PbSnSTe (Pmm2, orthorhombic), ε_biax = +3% in the (001) plane, all other strains zero
functional: mBJ
theoretical bandgap energy: 0.47 eV

Co3PtNi8 (C2/m)
functional: GGA-PBEsol
average distance from the Co site to its 12 nearest neighbors: 2.487 angstrom

Hf3Mo3C2N4 (P3m1), +1.5% biaxial strain in the (11-20) plane
functional: DFT-LDA
density of states N(E) averaged over approximately EF ± 0.4 eV: 0.409 states/eV per atom
total energy per atom referenced to zero strain: 9.887 meV/atom
average in-plane stress (σxx + σyy)/2 (tensile > 0): 9.763 GPa

Zn3Hg3Se2Te4 (P3m1)
functional: PET-MAD-S 1.6 (machine-learned potential)
ΔHf: -0.41 eV per atom

Al (aluminum) (R-3c, rhombohedral)
functional: SevenNet-l3i5 (machine-learned potential)
atomic volume: 16.8 A^3/atom
experiment: Al (Fm-3m): volume = 16.41 Å³/atom (diffraction)

ordered MgS0.5Te0.5 (P3m1, trigonal)
functional: PW91
theoretical minimum direct band gap: 1.567 eV

ordered Ga0.8Al0.2P (I-4m2, tetragonal)
functional: PET-MAD-S 1.6 (machine-learned potential)
elastic stiffness coefficient c44: 63.49 GPa
Poisson's ratio (Voigt–Reuss–Hill average): 0.242
calculated Vickers hardness (empirical relation): 7.393 GPa
polycrystalline longitudinal sound velocity: 6.177 km/s
transverse acoustic velocity vT in polycrystalline form: 3.603 km/s
Debye temperature derived from elastic moduli: 436.3 K

hcp Pd (P63/mmc)
functional: GGA-PBE
elastic stiffness coefficient c13: 119.7 GPa
elastic stiffness coefficient c33: 248.7 GPa
elastic stiffness coefficient c44: 26.96 GPa

GaScBN3 (P3m1, trigonal)
functional: MACE-MPA-0 (machine-learned potential)
ΔHf: -0.67 eV per atom

ordered SnS0.6Se1.4 (P3m1, trigonal)
functional: r²SCAN+rVV10
remark: doubtful: it includes the strain energy of another functional's geometry
ΔHf: -0.47 eV per atom

TaNb3C4 (Pmmm), -1.5% uniaxial strain along [001]
functional: MACE-MPA-0 (machine-learned potential)
total energy per atom referenced to zero strain: 3.588 meV/atom
σ (uniaxial, tension positive): -6.777 GPa

CaZnF4 (I4_1/amd, tetragonal)
functional: GGA-PBE
atomic volume: 12.4 A^3/atom
experiment: CaZnF4 (I41/a): volume = 13.00 Å³/atom (diffraction)

Ga3Te4 (Fd-3m, cubic)
functional: r²SCAN
lowest zone-centre optic mode frequency (negative when imaginary): 23.99 cm^-1

TaS2 (tantalum disulfide), free-standing 2D crystal, biaxially strained in plane by +2.4%
functional: PET-OMAD-S (machine-learned potential)
total energy per atom referenced to zero strain: 14.89 meV/atom
average in-plane stress σ2D (+ tensile, − compressive): 3.031 N/m

Co2P (dicobalt phosphide) (Fm-3m, cubic)
functional: GGA-PBEsol
elastic stiffness coefficient c44: 94.13 GPa
Poisson's ratio (Voigt–Reuss–Hill average): 0.295
polycrystalline longitudinal sound velocity: 7.357 km/s
transverse acoustic velocity vT in polycrystalline form: 3.964 km/s
Debye temperature derived from elastic moduli: 591.9 K

hexagonal iron telluride (P6_3/mmc, hexagonal), ε_[0001] = +0.5%, uniaxial
functional: PBE+rVV10L
density of states N(E) averaged over approximately EF ± 0.2 eV: 0.832 states/eV per atom
Fermi-surface average of vF: 3.481 10⁵ m/s
spin polarization P close to the Fermi level: -8.93 %
maximum site-projected spin moment: 1.550 Bohr magnetons
experiment: unstrained FeTe (P4/nmm): ordered moment = 2 μB (for Fe)